Task: estimate the PBE result for Sb2O3 [No. 164].
Answer: calculated smallest direct band-gap energy E_g,dir 0.82 eV
Experiment gives Sb2O3 (Pccn) a band gap of 3.32 eV (powder, UV-Vis diffuse reflectance).

Task: estimate the r2SCAN result for MoReN [No. 186].
Answer: atomic volume 12 Å³ per atom